First-principles data

* In2SnTe in I-42d, (110) surface: r²SCAN+rVV10 ionization energy 4.66 eV
* SrZnZr7O16 (strontium zinc zirconium oxide) in P1, no. 1: r²SCAN0 electronic permittivity 4.02, lowest optical vibration at Γ 91 cm⁻¹, highest vibration at Γ, with the longitudinal shift 838 cm⁻¹
* VFeSb in F-43m: DFT (r2SCAN) bulk modulus 66 GPa
* ε-Bi2O3: r²SCANh theoretical band gap 3.29 eV; vs observed: Bi2O3 (α, monoclinic, P21/c): band gap = 2.8 eV
* Ta2NbRh3 intermetallic in Pmma, no. 51, (102) slab: DFT (r2SCAN) work function 4.54 eV
* Mo3C2 (molybdenum carbide) in R-3c, no. 167: DFT-PBEsol bulk modulus 320 GPa
* Sr2V3O9 in Cc: r²SCAN+U largest atomic moment 0.71 μB, magnetisation 0.00 T, lead of parallel spins over the best other order -4 meV per magnetic atom
* MnPt15Sc16O56 in R-3m: DFT (r2SCAN) theoretical band gap 1.88 eV
* Mg3Au in P63cm: DFT (r2SCAN) formation energy -0.44 eV/atom
* In2Mo3O12 in Pbcn, interstitial F: DFT (r2SCAN) binding energy of one added F atom 0.67 eV, volume that one added F atom takes up -27.4 Å³, change of the cell's net moment with one F atom added 1 μB
* Heusler Co2FeGe in Fm-3m: r²SCAN+rVV10 formation energy -0.22 eV/atom; vs observed: formation enthalpy = -46.39 kJ/mol (powder, 298 K, high-temperature direct synthesis calorimetry)
* Pt6CdZn3 in P21/m: DFT (r2SCAN) surface energy of the lowest termination of the easiest face 1.21 J/m², work function of the lowest termination of the easiest face 4.77 eV